DFT results

Crystal; Symmetry; Case; Theory; Remark; Result; experimental value
yttrium scandium aluminum nitride YSc₄AlN₆; P3m1; neutral Y vacancy (V_Y), 48-atom cell; PBEsol; -; "computed max. energy gap near EF 0.306 eV; computed HOMO-LUMO energy gap ΔEHL 0.000 eV"; -
Sn₃Ge₅Se₂Te₆; Cm; Sb replacing Te (Sb_Te) (site 1 of 6), 1 in 18; HSE06; -; "computed max. energy gap near EF 0.244 eV; computed HOMO-LUMO energy gap ΔEHL 0.000 eV"; -
CuIn4AlSe8; P-42m; Sb substituting for Se (next to 1 Cu and 2 In), 1 in 16; HSE06; -; "computed max. energy gap near EF 0.252 eV; computed HOMO-LUMO energy gap ΔEHL 0.000 eV"; -
Fr2NiO2; I4/mmm; F substituting for O, 1 in 10; sX-LDA; doubtful; computed max. energy gap near EF 1.496 eV; -
Hg₂Cd₂S₃Se; Pm; Cl replacing Se (Cl_Se), 1 in 4; HSE06; -; "computed max. energy gap near EF 0.992 eV; computed HOMO-LUMO energy gap ΔEHL 0.000 eV"; -
Zn₅CdSSe₅; Cm; neutral Zn self-interstitial (Znᵢ), 36-atom cell; PBEsol; -; "computed max. energy gap near EF 0.229 eV; computed HOMO-LUMO energy gap ΔEHL 0.000 eV"; -
PdSi3P4; I-42m; -; MS2; -; "computed max. energy gap near EF 0.543 eV; computed HOMO-LUMO energy gap ΔEHL 0.543 eV"; -
tin titanium oxide SnTiO₃; P1̄; Ga replacing Sn (Ga_Sn), 1 in 6; HSE06; -; "computed max. energy gap near EF 1.856 eV; computed HOMO-LUMO energy gap ΔEHL 1.856 eV; M_tot per cell 1 μ_B; highest spin moment of any atom 0.161 μ_B"; undoped SnTiO3 (R-3): band gap = 1.82 eV (powder, diffuse reflectance)
MgH6Cu3O6Cl2; P-3m1; neutral Cl interstitial, 36-atom cell; HISS; doubtful; computed max. energy gap near EF 4.327 eV; -
Ruddlesden-Popper strontium orthotitanate; I4/mmm; As replacing O (As_O) (next to 1 Ti), 1 in 20; WC; -; "computed max. energy gap near EF 0.866 eV; computed HOMO-LUMO energy gap ΔEHL 0.000 eV"; undoped Sr2TiO4 (I4/mmm): band gap = 3.52 eV (powder, 295 K, diffuse reflectance)
SrCsCO₃F; Amm2; K replacing Sr (K_Sr), 1 in 4; LC-ωPBE; -; "computed max. energy gap near EF 6.974 eV; computed HOMO-LUMO energy gap ΔEHL 3.489 eV; M_tot per cell 1 μ_B; highest spin moment of any atom 0.228 μ_B"; -
chalcopyrite CuBS₂; -; Ti replacing Cu (Ti_Cu), 1 in 10; vdW-DF-C09; -; "computed max. energy gap near EF 1.062 eV; computed HOMO-LUMO energy gap ΔEHL 0.000 eV"; CuBS2 (I-42d): optical gap = 3.61 eV (at an unstated temperature, by diffuse reflectance, on a powder)
demicheleite-(Cl) (bismuth sulfochloride); -; Ge replacing Bi (Ge_Bi), 1 in 8; GW (G₀W₀@r2SCAN); doubtful; computed max. energy gap near EF 1.595 eV; undoped BiSCl (Pnma): band gap = 1.9 eV (powder)
calcium vanadium oxide CaV₂O₅; Pmmn; -; B3LYP; "not the ground state; doubtful"; computed max. energy gap near EF 3.253 eV; -
Zn₃HgSSe₃; P1; neutral Se self-interstitial (Seᵢ), 32-atom cell; HSE06; -; "computed max. energy gap near EF 1.482 eV; computed HOMO-LUMO energy gap ΔEHL 1.482 eV"; -
Mg3Ga2SnO8; Cm; neutral Ga vacancy (site 2 of 2), 28-atom cell; DD-r2SCANH; doubtful; computed max. energy gap near EF 3.424 eV; -
indium gallium aluminum antimonide In₂GaAl₃Sb₆; Pmm2; neutral In vacancy (V_In), 48-atom cell; DD-r2SCANH; -; "computed max. energy gap near EF 0.747 eV; highest spin moment of any atom 0.245 μ_B"; -
ilmenite-type calcium stannate; -; Au replacing Sn (Au_Sn), 25% Au; r2SCAN+rVV10; -; "computed max. energy gap near EF 0.863 eV; computed HOMO-LUMO energy gap ΔEHL 0.863 eV"; undoped CaSnO3 (R-3): band gap = 4.4 eV (powder, optical absorption)
akimotoite (magnesium metasilicate); R3̄; Y replacing Mg (Y_Mg), 1 in 8; DD-r2SCANH; doubtful: the moment doesn't fit the electron count, so bands are partly filled on this k-mesh; "computed max. energy gap near EF 8.694 eV; computed HOMO-LUMO energy gap ΔEHL 0.000 eV; M_tot per cell 0.750 μ_B; highest spin moment of any atom 0.509 μ_B"; undoped MgSiO3 (enstatite, Pbca): band gap = 8.8 eV (300 K, normal-incidence specular reflectance)
karrooite (MgTi2O5); Cmcm; -; HSEsol; -; "computed max. energy gap near EF 4.471 eV; computed HOMO-LUMO energy gap ΔEHL 4.471 eV"; band gap = 3.6 eV (298 K)
M'-yttrium tantalate; -; Sb replacing Ta (Sb_Ta), 1 in 4; r2SCAN+D3(BJ)-ATM; -; "computed max. energy gap near EF 4.633 eV; computed HOMO-LUMO energy gap ΔEHL 4.633 eV"; YTaO4 (P2/c): optical gap = 5.1 eV (at an unstated temperature, from absorption and luminescence, on a powder)
TiHf₂GeO₈; Pmmm; neutral Hf vacancy (V_Hf) (site 1 of 2), 36-atom cell; RS-DDH; doubtful: the moment doesn't fit the electron count, so bands are partly filled on this k-mesh; "computed max. energy gap near EF 1.540 eV; computed HOMO-LUMO energy gap ΔEHL 0.000 eV; M_tot per cell 1.5 μ_B; highest spin moment of any atom 0.515 μ_B"; -
Fe₂LiKCs₄F₁₂; R3̄m; Ti replacing Fe (Ti_Fe), 1 in 4; DSH; -; "computed max. energy gap near EF 5.489 eV; computed HOMO-LUMO energy gap ΔEHL 4.035 eV; M_tot per cell 16 μ_B; highest spin moment of any atom 4.480 μ_B"; -
magnesium cadmium zinc selenide Mg₂Cd₃ZnSe₆; Cm; -; r2SCAN0; -; "computed max. energy gap near EF 3.277 eV; computed HOMO-LUMO energy gap ΔEHL 3.277 eV"; -